zinc-blende BeS [F4̄3m, cubic], +1% [110] uniaxial strain
functional: DFT (LDA)
mean atomic volume: 13.9 Å^3/atom

CrB-type CaSi
functional: DFT-PBE
electronic DOS in a window of about ±0.2 eV centered on the Fermi energy: 0.449 states/eV per atom
Fermi velocity averaged over the Fermi surface: 3.482 10⁵ m/s

trigonal C₃Ta₂Ti [P3̄m1, trigonal], same cell size and shape as ZrTa₂C₃
functional: DFT-PBEsol
room-temperature resistivity: 24.7 μΩ-cm

cubic Cl₆Li₂Pt [Fm3̄m, cubic]
functional: PET-OMat-S (machine-learned potential)
remark: without LO-TO splitting
highest Γ-point phonon frequency: 348 cm⁻¹

YScTa2O8 [P2]
functional: DFT (LDA)
reciprocal of the direction-averaged inverse hole effective mass: 1.820 m₀
Voigt–Reuss–Hill shear modulus: 46.90 GPa
polycrystalline Young's modulus (Hill): 119.0 GPa
largest normal-mode wavenumber at the simulation cell's Brillouin-zone center: 823.5 cm⁻¹
YTaO₄–ScTaO₄ mixing energy (P2/c endmembers as reference): 25.75 meV per atom
ν_VRH: 0.269

GaAlAs2 [R-3m]
functional: DFT-r2SCAN
electronic DOS in a window of about ±0.2 eV centered on the Fermi energy: 0.478 states/eV per atom
Fermi velocity averaged over the Fermi surface: 7.209 10⁵ m/s

tetragonal ordered Ge₀.₂₅Si₀.₇₅ [P4̄m2, tetragonal], [110], [001] shear strain component = +1.5%
functional: Tersoff (force field)
ΔE vs. the undeformed cell: 1.002 meV per atom
τ: 1.043 GPa

tetragonal CuIn [P4/nmm, tetragonal]
functional: rev-vdW-DF2
electronic DOS in a window of about ±0.2 eV centered on the Fermi energy: 0.351 states/eV per atom
Fermi velocity averaged over the Fermi surface: 11.23 10⁵ m/s

trigonal CuS₂Sc [P3m1, trigonal]
functional: PBE0
theoretical Eg^dir: 3.375 eV
experimental value: smallest direct gap 2.3 eV (optical absorption)

tetragonal CoTa₂ [I4/mcm, tetragonal]
functional: PET-OMAD-S (machine-learned potential)
elastic stiffness coefficient c44: 81.09 GPa
ν_VRH: 0.348
isotropic aggregate VP: 4.409 km s⁻¹
vt (polycrystal): 2.130 km s⁻¹
ΘD (elastic): 288.6 K

CdTe
functional: DFT-PBEsol
cell parameter a: 6.492 angstrom
volumetric mass density: 5.825 g cm⁻³
average nearest-neighbor distance ⟨dNN⟩: 2.811 angstrom
min. Te–1NN distance: 2.811 angstrom
longest Te bond length in the first coordination shell: 2.811 angstrom
experimental value: a = 6.481 Å (cubic), density 5.85 g/cm³ (cubic)

rock-salt AsSc [Fm3̄m, cubic]
functional: DFT-PBEsol
volumetric mass density: 5.027 g cm⁻³
average nearest-neighbor distance ⟨dNN⟩: 2.705 angstrom
cell parameter a: 5.411 angstrom
average nearest-neighbor distance at the 6-coordinate Sc site: 2.705 angstrom
experimental value: a = 5.487 Å (NaCl type)

WMo3 [P4/mmm]
functional: DFT-PBEsol
phonon-limited in-plane resistivity ρab at 300 K: 6.030 μΩ-cm
phonon-limited electrical resistivity ρc at 300 K: 6.484 μΩ-cm
dimensionless electron–phonon coupling λel-ph: 0.383
electron MFP at 300 K: 12.39 nm

cubic CaF₃K
functional: DFT-PBEsol
remark: without LO-TO splitting
highest Γ-point phonon frequency: 429 cm⁻¹

CaAl2Si2-type As₂BaMg₂
functional: DFT-PBEsol
bulk modulus K: 49 GPa

rutile GeO2 [P42/mnm], at 12 GPa
functional: PET-OMAD-S (machine-learned potential)
bulk modulus K: 284 GPa
experimental value: GeO2 (rutile, P42/mnm) at ambient pressure: bulk modulus 258 GPa (K' assumed 7)

rutile O₂Os
functional: DFT-PBE
lowest optical phonon frequency at Γ (imaginary shown as negative): 151.6 cm⁻¹

BaZn [R-3m]
functional: PET-OMAD-S (machine-learned potential)
mean atomic volume: 31.9 Å^3/atom

rhombohedral BeSe₂Zn [R3m, rhombohedral], +1.5% biaxial strain parallel to (0001), zero out-of-plane strain
functional: WC
ΔE vs. the undeformed cell: 4.013 meV per atom
average in-plane normal stress (+ tensile, − compressive): 2.384 GPa

tetragonal AlBGa₂N₄ [P4̄2m, tetragonal], +2.25% equibiaxial strain in (001)
functional: rev-vdW-DF2
ΔE vs. the undeformed cell: 9.704 meV per atom
average in-plane normal stress (+ tensile, − compressive): 7.217 GPa

wurtzite BN, -1% equibiaxial strain in (101̄0)
functional: PET-OMat-S (machine-learned potential)
lowest optical phonon frequency at Γ (imaginary shown as negative): 454.2 cm⁻¹
lattice thermal conductivity (κxx + κyy + κzz)/3 at 300 K: 700.7 W/mK
κL perpendicular to c at 300 K: 725.5 W/mK
lattice thermal conductivity κL along c at 300 K: 651.3 W/mK
average lattice thermal conductivity of the isotopically pure crystal at 300 K: 1283 W/mK
experimental value: unstrained BN (P63/mmc): thermal conductivity 4.8 W/(m K) (along c, 295 K, time-domain thermoreflectance); unstrained BN (cubic, F-43m): thermal conductivity 760 W/(m K) (300 K); unstrained BN (h-BN, P63/mmc): thermal conductivity 602 W/(m K) (in the basal plane, 298 K, trilayer, uncertainty 247)

A15 Mo3Al [Pm-3n], on the lattice of Mo3Ga
functional: DFT-PBEsol
average nearest-neighbor distance ⟨dNN⟩: 2.528 angstrom
average nearest-neighbor distance at the 12-coordinate Al site: 2.746 angstrom

tetragonal ordered Mo₀.₅W₀.₅Al₃ [P4/mmm, tetragonal]
functional: EAM (force field)
remark: doubtful: it relaxed to a cell whose proportions differ from the given one's by over 8%
mean atomic volume: 16.8 Å^3/atom

trigonal C₂SiZr [P3m1, trigonal]
functional: DFT-PBEsol
remark: doubtful
effective mass of electrons: 0.25 m₀